Computed values

Q: What does DFT-r2SCAN give for hexagonal MgCN₂ in P6₃/mmc (remark: doubtful: two programs disagree under PBEsol)?
A: The lattice thermal conductivity at 300 K, averaged over x, y and z is 24.94 W/m·K, the κ_ph(300 K) perpendicular to the c axis is 24.68 W/m·K, the lattice thermal conductivity κ_L along c at 300 K is 25.46 W/m·K and the average lattice thermal conductivity of the isotopically pure crystal at 300 K is 25.79 W/m·K.

Q: What does PET-OMat-S (machine-learned potential) give for wurtzite MgSe in P6₃mc (biaxial ε_∥ = +2.4%, (11-20) plane)?
A: The lattice thermal conductivity at 300 K, averaged over x, y and z is 18.47 W/m·K, the κ_ph(300 K) perpendicular to the c axis is 17.77 W/m·K, the lattice thermal conductivity κ_L along c at 300 K is 19.87 W/m·K and the average lattice thermal conductivity of the isotopically pure crystal at 300 K is 19.83 W/m·K.

Measurements on SiC (4H, P63mc) find a thermal conductivity of 4.8 W/(cm K) (single crystal, 5e+15 carriers per cm³, in the basal plane, 298 K, n-type, steady-state temperature difference). Measurements on SiC (4H, P63mc) at ambient pressure find a thermal conductivity of 5 W/(cm K) and a thermal conductivity of 345 W/(m K) (single crystal, along c, 300 K, semi-insulating).
Q: What does PET-OMAD-S (machine-learned potential) give for 4H-SiC in P6₃mc (P = 10 GPa)?
A: The lattice thermal conductivity at 300 K, averaged over x, y and z is 569.6 W/m·K, the κ_ph(300 K) perpendicular to the c axis is 616.3 W/m·K, the lattice thermal conductivity κ_L along c at 300 K is 476.4 W/m·K and the average lattice thermal conductivity of the isotopically pure crystal at 300 K is 652.4 W/m·K.

Task: estimate the PET-OMAD-S (machine-learned potential) result for orthorhombic AlB₂N₃ in Imm2 (P = 4 GPa).
Answer: lattice thermal conductivity at 300 K, averaged over x, y and z 144.1 W/m·K and average lattice thermal conductivity of the isotopically pure crystal at 300 K 152.1 W/m·K

Q: What does PET-OMAD-S (machine-learned potential) give for orthorhombic GaAl₃N₄ (gallium aluminum nitride) in Amm2 (biaxial ε_∥ = -1.5%, (001) plane)?
A: The lattice thermal conductivity at 300 K, averaged over x, y and z is 128.9 W/m·K and the average lattice thermal conductivity of the isotopically pure crystal at 300 K is 135.1 W/m·K.

Q: What does PET-OMat-S (machine-learned potential) give for ilmenite-type MgGeO3 in R-3 (+1% uniaxial strain along [0001])?
A: The lattice thermal conductivity at 300 K, averaged over x, y and z is 11.16 W/m·K, the κ_ph(300 K) perpendicular to the c axis is 12.06 W/m·K, the lattice thermal conductivity κ_L along c at 300 K is 9.353 W/m·K and the average lattice thermal conductivity of the isotopically pure crystal at 300 K is 11.40 W/m·K.

Q: What does PET-MAD-S 1.6 (machine-learned potential) give for orthorhombic Al₂PAs in Pmc2₁ (P = 6 GPa)?
A: The lattice thermal conductivity at 300 K, averaged over x, y and z is 57.08 W/m·K and the average lattice thermal conductivity of the isotopically pure crystal at 300 K is 57.08 W/m·K.

Q: What does DFT-PBEsol give for rhombohedral MgZnC₂N₄ in R-3m (periodic 2/2 multilayer)?
A: The lattice thermal conductivity at 300 K, averaged over x, y and z is 5.277 W/m·K, the κ_ph(300 K) perpendicular to the c axis is 5.744 W/m·K, the lattice thermal conductivity κ_L along c at 300 K is 4.342 W/m·K and the average lattice thermal conductivity of the isotopically pure crystal at 300 K is 5.312 W/m·K.

Task: estimate the PET-OMAD-S (machine-learned potential) result for Ga3AlSb4 in P-43m.
Answer: lattice thermal conductivity at 300 K, averaged over x, y and z 29.30 W/m·K and average lattice thermal conductivity of the isotopically pure crystal at 300 K 29.98 W/m·K

Experimentally, unstrained GaS (P63/mmc) has a thermal conductivity of 10 W/(m K) (single crystal, in the basal plane, 295 K, steady-state heat flow).
Q: What does PET-MAD-S 1.6+D3(BJ) (machine-learned potential) give for beta-GaS (+1.5% [0001] uniaxial strain)?
A: The lattice thermal conductivity at 300 K, averaged over x, y and z is 25.82 W/m·K, the κ_ph(300 K) perpendicular to the c axis is 37.92 W/m·K, the lattice thermal conductivity κ_L along c at 300 K is 1.631 W/m·K and the average lattice thermal conductivity of the isotopically pure crystal at 300 K is 27.82 W/m·K.

When unstrained GaSb (F-43m) is measured, the thermal conductivity is 40 W/(m K) (300 K). When unstrained GaSb (zincblende, F-43m) is measured, the thermal conductivity is 0.35 W/(cm K) (300 K).
Task: estimate the DFT-PBEsol result for GaSb-I (biaxial ε_∥ = +1%, (001) plane).
Answer: lattice thermal conductivity at 300 K, averaged over x, y and z 30.39 W/m·K, κ_ph(300 K) perpendicular to the c axis 30.48 W/m·K, lattice thermal conductivity κ_L along c at 300 K 30.21 W/m·K and average lattice thermal conductivity of the isotopically pure crystal at 300 K 31.14 W/m·K

As measured, unstrained AgP2 (P21/c) has a thermal conductivity of 1.2 W/(m K) (polycrystal, 295 K, less the electrons' part, lattice part of the measured thermal conductivity).
Task: estimate the PET-OMat-S (machine-learned potential) result for AgP2 in P21/c (+1% biaxial strain in the (100) plane).
Answer: lattice thermal conductivity at 300 K, averaged over x, y and z 0.889 W/m·K and average lattice thermal conductivity of the isotopically pure crystal at 300 K 0.889 W/m·K

Task: estimate the DFT-r2SCAN result for CdO in F-43m (at 6 GPa).
Answer: lattice thermal conductivity at 300 K, averaged over x, y and z 4.910 W/m·K and average lattice thermal conductivity of the isotopically pure crystal at 300 K 4.990 W/m·K

Q: What does PET-OMat-S (machine-learned potential) give for trigonal Mg₅ZnO₆ (magnesium zinc oxide) in P-3m1?
A: The lattice thermal conductivity at 300 K, averaged over x, y and z is 11.22 W/m·K, the κ_ph(300 K) perpendicular to the c axis is 13.15 W/m·K, the lattice thermal conductivity κ_L along c at 300 K is 7.356 W/m·K and the average lattice thermal conductivity of the isotopically pure crystal at 300 K is 11.69 W/m·K.

Experiment gives InP (F-43m) a thermal conductivity of 0.67 W/(cm K) (zincblende, 300 K, n-type, 7e15 to 2e17 cm-3, macrocrystalline).
Q: What does DFT-r2SCAN give for zinc-blende InP?
A: The lattice thermal conductivity at 300 K, averaged over x, y and z is 77.74 W/m·K and the average lattice thermal conductivity of the isotopically pure crystal at 300 K is 78.61 W/m·K.

Task: estimate the PET-MAD-S 1.6 (machine-learned potential) result for monoclinic Si₂TeS₃ in C2.
Answer: lattice thermal conductivity at 300 K, averaged over x, y and z 7.028 W/m·K and average lattice thermal conductivity of the isotopically pure crystal at 300 K 7.201 W/m·K